First-principles data

According to HSE06@PBE, the (100) surface of InGa2PAs2 (space group I-4m2) (8.1 Å film) has a calculated lowest direct bandgap of 1.718 eV.
According to HSE06+D4, a trigonal Ga2AsSb(11-20) slab (space group #156) (film thickness 4.2 Å) has a calculated lowest direct bandgap of 2.164 eV. When bulk GaAs0.5Sb0.5 (alloy, F-43m) is measured, the band gap is 0.81 eV.
At the HSE06 level, SnGeO4 (space group P-421m) shows a calculated lowest direct bandgap of 2.469 eV.
According to PBE, the (11-20) surface of Cd2AsCl (space group P3m1) (6.7 Å film) has a calculated lowest direct bandgap of 1.022 eV.
According to HSEsol, In2AlP2As (space group P3m1) has a calculated lowest direct bandgap of 1.189 eV.
At the HSE06@PBE level, MgHgS2 (space group R3m) shows a calculated lowest direct bandgap of 1.614 eV.
According to HSE06@PBE, a sheet of Ga2TeSe (space group R3m) (1 layer) has a calculated lowest direct bandgap of 1.988 eV. As measured, GaTe0.5Se0.5 (alloy, monoclinic, C2/m) has a band gap of 1.8 eV (nanostructure, photoluminescence).
According to LDA, an atomically thin sheet of trigonal ZrSSe (space group #156) (1L) has a calculated lowest direct bandgap of 1.149 eV.
At the r²SCAN level, a wurtzite CdO(10-10) slab (space group #186) (film thickness 12.6 Å) shows a calculated lowest direct bandgap of 0.492 eV. Experiment gives bulk CdO (cubic, Fm-3m) a smallest direct gap of 2.27 eV.
At the PBE level, monoclinic AlB3N3P (space group #8) shows a calculated lowest direct bandgap of 0.963 eV.
At the PBE0@PBE level, orthorhombic SiGeO4 (space group #65) shows a calculated lowest direct bandgap of 5.280 eV.
At the PBE+D3(BJ) level, a sheet of HfSSe (space group P21/m) (3 layers) shows a calculated lowest direct bandgap of 0.671 eV.
At the HSE06@PBE level, an α-GeTe(11-20) slab (film thickness 8.3 Å) shows a calculated lowest direct bandgap of 1.037 eV.
At the r²SCAN level, an orthorhombic GeSi3(010) slab (space group #26) (H-capped slab of thickness 13.4 Å) shows a calculated lowest direct bandgap of 0.892 eV.
According to HSEsol, monoclinic Ge2SSe (space group #8) (remark: doubtful: the step to a band edge, which was taken from another method's bands, may not hold here) has a calculated lowest direct bandgap of 0.318 eV. Experimentally, Ge2SSe (alloy, Pnma) has a smallest direct gap of 1.38 eV (polarised absorption and photoreflectance).
At the HSE06@PBE level, a sheet of CdGeI4 (space group Pm) (3 layers) shows a calculated lowest direct bandgap of 3.075 eV.
According to LDA, a tetragonal Mg3ZnS4(110) slab (space group #123) (film thickness 5.1 Å) has a calculated lowest direct bandgap of 2.392 eV.
At the r2SCAN+D3(BJ) level, a rhombohedral InGaNAs(11-20) slab (space group #160) (film thickness 5.6 Å) shows a calculated lowest direct bandgap of 0.756 eV.
At the HSE06@PBE level, CdZnSeTe (space group R3m) shows a calculated lowest direct bandgap of 1.350 eV.
According to HSE06@PBE, an α-cristobalite SiO2(001) slab (space group #96) (film thickness 5.3 Å) has a calculated lowest direct bandgap of 5.322 eV. When bulk SiO2 (P42/mnm) is measured, the optical gap is 8.75 eV (single crystal, 290 K, optical absorption threshold).
According to HSE06, a rhombohedral In2CTe(11-20) slab (space group #160) (film thickness 8.0 Å) has a calculated lowest direct bandgap of 1.199 eV.
According to LDA, a slab cut parallel to the (11-20) plane of KBiS2 (~10 Å thick, outermost K replaced by Rb) has a calculated lowest direct bandgap of 1.157 eV.
At the LDA level, a trigonal CdZnS2(11-20) slab (space group #156) (film thickness 6.0 Å) shows a calculated lowest direct bandgap of 2.035 eV.
According to rev-vdW-DF2, a sheet of 2H-MoTe2 (space group P63/mmc) (4 layers) has a calculated lowest direct bandgap of 1.036 eV. When bulk MoTe2 (P63/mmc) is measured, the smallest direct gap is 1.03 eV (room-temperature photoluminescence).
According to PBE, LaYO3 (space group P3m1) has a calculated lowest direct bandgap of 4.462 eV.
According to PBEsol, a CsCl-type TlI(110) slab (film thickness 8.9 Å) has a calculated lowest direct bandgap of 1.818 eV. As measured, bulk TlI (Cmcm) has a band gap of 2.8 eV.
According to PBE, the (110) surface of cubic K2SiF6 (space group Fm-3m) (11.5 Å film) has a calculated lowest direct bandgap of 6.641 eV. Experimentally, bulk K2SiF6 (Fm-3m) has an optical gap of 9.6 eV (powder, 7.3 K, exciton peak in synchrotron VUV luminescence excitation spectrum).
At the HSE06@PBE level, an orthorhombic CsRbSiBrI5(010) slab (space group #44) (film thickness 7.9 Å) shows a calculated lowest direct bandgap of 1.486 eV.
According to PBEsol, tetragonal Sr2TiSnO6 (space group #87) has a calculated lowest direct bandgap of 2.797 eV.
According to optB86b-vdW, the (100) surface of NaN3 (space group C2/m) (8.9 Å film) has a calculated lowest direct bandgap of 4.069 eV.
At the HSE06@PBE level, a tetragonal LiBaGaP2(100) slab (space group #119) (film thickness 7.9 Å) shows a calculated lowest direct bandgap of 1.071 eV.
According to PBEsol, an AlAs(110) slab (film thickness 8.1 Å) has a calculated lowest direct bandgap of 1.618 eV. Experiment gives bulk AlAs (F-43m) a smallest direct gap of 3.02 eV.